DFT results

When the ordered RuP₀.₅As₀.₅(100) surface (Pmn2₁) (4.8 Å thin film) is calculated with PBEsol, the ⟨d_NN⟩ is 2.326 Å, the extent of the slab's atomic coordinates along the surface normal is 3.558 Å and the minimum nearest-neighbour distance is 2.264 Å. We ran r2SCAN on cubic BiNa₃ and found that its volume is 27 A^3/atom. When the rock-salt SnSe(110) surface (6.3 Å thin film) is calculated with HSEsol, the calculated energy band gap is 0.0 eV. Measurements on bulk SnSe (Pnma) find a band gap of 0.9 eV (approximate). When the CdMnPI(112̄0) surface (P3m1) (5.9 Å thin film) is calculated with PBE (remark: doubtful: the cells may differ in a second way, such as a distortion that only some of them made, so their differences needn't come from the stated change), the ⟨d_NN⟩ is 2.445 Å, the extent of the slab's atomic coordinates along the surface normal is 6.493 Å and the minimum nearest-neighbour distance is 2.208 Å. When Hf4CN2 (I4/mmm) is calculated with r2SCAN, the a-axis length is 4.533 Å and the unit cell dimension c is 9.237 Å. We ran PBEsol on the TaAlO₄(100) surface (C2/m) (5.8 Å thin film) and found that its ⟨d_NN⟩ is 1.847 Å, its extent of the slab's atomic coordinates along the surface normal is 4.086 Å and its minimum nearest-neighbour distance is 1.799 Å. When ordered Na₀.₅Li₀.₅Ta₀.₅Nb₀.₅S₃ (R3) is calculated with LDA, the hole eff. mass (directional harmonic avg.) is 1.027 m_0. When the (001) surface of rock-salt VC (Fm-3m) (22.6 Å film) is calculated with WC, the electronic density of states near the Fermi level (within about 0.2 eV) is 0.568 states/eV per atom. We ran optB88-vdW on Sn₂Ni₂Pd₄Ge (Pm) (remark: doubtful: the cell and its end members may not have kept one structure) and found that its mixing enthalpy with respect to Amm2 Pd₄Ni₂Ge₃ and Amm2 Pd₄Ni₂Sn₃ is 14.72 meV/atom. When the CuPt-ordered In₀.₅Ga₀.₅Sb(112̄0) surface (11.4 Å thin film) is calculated with r2SCAN, the ionization potential is 4.7 eV. We ran HSE06@PBE on the (110) surface of zinc-blende CdS (F-43m) (10.3 Å film) and found that its ionization potential is 6.6 eV. Experimentally, CdS (phase not stated) has an ionisation energy of 6.7 eV (single crystal, (110) face, 1x1 surface). We ran LDA on ordered Zn₀.₇₅Cd₀.₂₅Te (P4̄3m) and found that its maximum phonon frequency at Γ (simulation cell) is 184.0 1/cm and its mixing enthalpy with respect to F4̄3m ZnTe and F4̄3m CdTe is 10.02 meV/atom. When Pd is calculated with PBE, the Voigt–Reuss–Hill shear modulus is 41.78 GPa, the VRH-averaged elastic modulus E is 115.8 GPa, the c11 is 200.8 GPa, the c12 is 154.2 GPa, the c44 is 61.79 GPa and the intraband plasma frequency ω_p (isotropic average) is 7.045 eV. When Pd (Fm-3m) is measured, the shear modulus is 48.1 GPa (293 K), the Young's modulus is 123 GPa (polycrystal, 293 K), the C11 is 227 GPa (single crystal), the C12 is 176 GPa (single crystal, 300 K), the C44 is 72 GPa (fcc, 300 K) and the plasma energy is 5.46 eV (Drude fit by eye to infrared optical constants). We ran PBE on a neutral O monovacancy (V_O) (next to 2 Hf and 1 Sn) in SnTiHf₂O₈ (Immm) (vs. pure elements, 24 atoms/cell) (remark: doubtful: it includes the strain energy of another functional's geometry) and found that its defect formation energy is 4.4 eV. We ran HSE06 on the VHfO₄(001) surface (P2₁) (9.9 Å thin film) and found that its magnetic moment per atom is 0.2 Bohr magnetons per atom. When Sn₂MgGe₃O₆ (Pmm2) is calculated with LDA (remark: doubtful: it includes the strain energy of another functional's geometry), the mixing enthalpy with respect to Pmm2 MgSn₅O₆ and Pmm2 MgGe₅O₆ is 7.762 meV/atom.